Benchmark for Mg3Cr2Si3O12 garnet

Volume
- experiment: 9.86 Å³/atom (diffraction)
- calculated, r2SCAN+U: 9.78 Å³/atom
- calculated, DFT (r2SCAN): 9.77 Å³/atom

Density
- experiment: 3.86 g/cm³ (knorringite)
- experiment: 3.83 g/cm³ (knorringite (garnet))
- experiment: 3.852 g/cm³ (knorringite, 298 K)
- calculated, r2SCAN+U: 3.85 g/cm³
- calculated, DFT (r2SCAN): 3.85 g/cm³